{"formula": "SnSb2Te4", "sg": "R-3m", "case": "S atom occupying a Te lattice site (3-fold site), 1/16 substitution", "xc": "PET-OMat-S (machine-learned potential)", "remark": "doubtful: it includes the strain energy of another functional's geometry", "ΔE_sub [eV]": 0.1}
{"formula": "(100) MgLu2Ge2 surface", "sg": "P4/mbm", "case": "thickness t = 7.1 Å", "xc": "optB88-vdW", "computed band gap E_g [eV]": 0.0}
{"formula": "GaF3", "sg": "Cmcm", "case": "neutral F-site vacancy (site 4 of 4), 24-atom supercell", "experiment": "undoped GaF3 (R-3c): band gap 9.8 eV", "xc": "evGW@r²SCAN", "computed width of the largest electronic gap close to E_F [eV]": 5.356, "computed occupied-unoccupied gap [eV]": 4.016}
{"formula": "A7 Sb", "case": "substitutional Y, x_Y = 1.85%", "xc": "LDA", "mean density of states in a window of roughly ±0.4 eV centred on E_F [states/eV per atom]": 0.240}
{"formula": "Zr4VC2N3", "sg": "Imm2", "case": "neutral N-site vacancy (site 1 of 3), supercell size: 30 atoms, reference: pure elements", "xc": "PET-OMat-S (machine-learned potential)", "E_f [eV]": 2.6}
{"formula": "(100) SrLa7 surface", "sg": "Immm", "case": "thickness t = 5.5 Å", "xc": "r2SCAN", "computed band gap E_g [eV]": 0.0}
{"formula": "Sc4Ga3Si", "sg": "Pmm2", "xc": "HSE12s", "mean density of states in a window of roughly ±0.4 eV centred on E_F [states/eV per atom]": 0.558}
{"formula": "(001) CaNi4Si2 surface", "sg": "P42/mnm", "case": "thickness t = 5.4 Å", "xc": "r2SCAN", "mean density of states in a window of roughly ±0.2 eV centred on E_F [states/eV per atom]": 0.474}
{"formula": "SrCa3Ru2Ga2", "sg": "Cm", "xc": "PBEsol", "mean density of states in a window of roughly ±0.4 eV centred on E_F [states/eV per atom]": 0.677, "mixing energy relative to Sr2RuGa and Ca2RuGa in the R3m structure [meV per atom]": 2.296}
{"formula": "RaHfS3", "sg": "Amm2", "case": "neutral O interstitial, 30-atom cell", "xc": "HSE06", "computed width of the largest electronic gap close to E_F [eV]": 1.587, "computed occupied-unoccupied gap [eV]": 1.587}
{"formula": "Ta2AlC MAX phase", "case": "Sb atom occupying a Ta lattice site, 1/16 substitution", "xc": "vdW-DF-cx", "mean density of states in a window of roughly ±0.4 eV centred on E_F [states/eV per atom]": 0.358}
{"formula": "Rb3RhF6", "sg": "P-3m1", "xc": "r2SCAN", "remark": "doubtful", "average electron effective mass [m₀]": 4.38}
{"formula": "Ta3WCr8", "sg": "P3m1", "xc": "mBEEF", "mean density of states in a window of roughly ±0.4 eV centred on E_F [states/eV per atom]": 1.067}
{"formula": "Mg2Hg3Te3SSe", "sg": "C2221", "xc": "HSE06", "computed band gap E_g [eV]": 0.9}
{"formula": "Ca4Nb4Sn3Ge", "sg": "Amm2", "xc": "vdW-DF2", "mean density of states in a window of roughly ±0.4 eV centred on E_F [states/eV per atom]": 0.638}
{"formula": "Sr3CoC3P3", "sg": "P63/m", "xc": "HSE06", "cell volume per atom [Å³/atom]": 23}
{"formula": "DySI", "sg": "Pmmn", "case": "2D sheet, 1 ML", "xc": "rVV10", "remark": "not the ground state", "CBM depth below vacuum [eV]": 6.2}
{"formula": "(001) Ti2Pt3 surface", "sg": "Cmcm", "case": "thickness t = 4.6 Å", "xc": "HSE06", "remark": "doubtful: it includes the strain energy of another functional's geometry", "E_surf [J m-2]": 1.7}
{"formula": "φ-AgIn2", "sg": "I4/mcm", "experiment": "volume 22.17 Å³/atom (diffraction)", "xc": "PBEsol", "cell volume per atom [Å³/atom]": 22}
{"formula": "TaSn4S6Se4", "sg": "P3m1", "case": "Sb atom occupying a Sn lattice site (site 2 of 4), 1/12 substitution", "xc": "r²SCAN+D3(BJ)", "ΔE_sub [eV]": 1.2}
{"formula": "Ni2SeS3", "case": "Te substituting for Se in a sheet, 1 in 6", "xc": "r2SCAN", "lattice parameter a [Å]": 6.725, "thickness between the outermost atoms [Å]": 2.966, "mean distance between the dopant and its 3 nearest neighbours [Å]": 2.522, "relative change in area per atom [%]": 0.564}
{"formula": "(311) L12 Fe3Ga surface", "sg": "Pm-3m", "case": "thickness t = 6.5 Å", "xc": "HSE06", "total magnetic moment per atom [μB/atom]": 2.1}
{"formula": "Na4AgI5", "sg": "R-3m", "case": "neutral Na-site vacancy (site 2 of 2), 30-atom supercell", "xc": "TM", "total spin magnetic moment of the cell [Bohr magnetons]": 0.961, "max. atomic spin moment m_s [Bohr magnetons]": 0.101}
{"formula": "Ga3Al3P4As2", "sg": "Cm", "case": "neutral Al vacancy (next to 4 P), 36-atom cell", "xc": "TM", "remark": "doubtful: the moment doesn't fit the electron count, so bands are partly filled on this k-mesh", "total spin magnetic moment of the cell [Bohr magnetons]": 1.222, "max. atomic spin moment m_s [Bohr magnetons]": 0.253}
{"formula": "Ta3Mo2Cr3N4", "sg": "P4mm", "xc": "r2SCAN", "lattice parameter a [Å]": 3.016, "length of lattice vector c [Å]": 15.06}
{"formula": "TaSnS3Se", "sg": "P3m1", "case": "neutral Se-site vacancy, supercell size: 24 atoms, reference: pure elements", "xc": "rVV10", "E_f [eV]": 2.3}
{"formula": "(100) Cs2AgBiCl6 surface", "sg": "I4/m", "case": "thickness t = 15.1 Å", "experiment": "Cs2AgBiCl6 (Fm-3m): ionisation energy 6 eV (film, UPS)", "xc": "HSE06", "ionization potential [eV]": 6.5}
{"formula": "PdAl2", "sg": "Fm-3m", "case": "Mn atom occupying an Al lattice site, 1/32 substitution", "xc": "r2SCAN", "remark": "doubtful", "mean density of states in a window of roughly ±0.4 eV centred on E_F [states/eV per atom]": 0.348}
{"formula": "GaVO4", "sg": "Pnc2", "case": "Si atom occupying a Ga lattice site, x_Si = 25%", "xc": "LDA", "total spin magnetic moment of the cell [Bohr magnetons]": 1, "max. atomic spin moment m_s [Bohr magnetons]": 0.657}
{"formula": "Ba2Ag4SnGe3", "sg": "Amm2", "xc": "r2SCAN", "cell volume per atom [Å³/atom]": 24}
{"formula": "LaCO", "sg": "C2/m", "xc": "B3LYP", "remark": "doubtful: the cell isn't fully relaxed", "computed width of the largest electronic gap close to E_F [eV]": 5.044, "computed occupied-unoccupied gap [eV]": 5.044}
{"formula": "Sr4P2ClBr", "sg": "P2/m", "xc": "HSE06", "shear modulus (VRH average) [GPa]": 19.52, "isotropic Young's modulus in the Voigt–Reuss–Hill (VRH) scheme [GPa]": 48.63, "Voigt-Reuss-Hill Poisson ratio ν_VRH": 0.246, "v_L (polycrystal) [km/s]": 4.062, "polycrystalline transverse sound velocity [km/s]": 2.358, "elastic Debye temperature θ_D [K]": 247.4}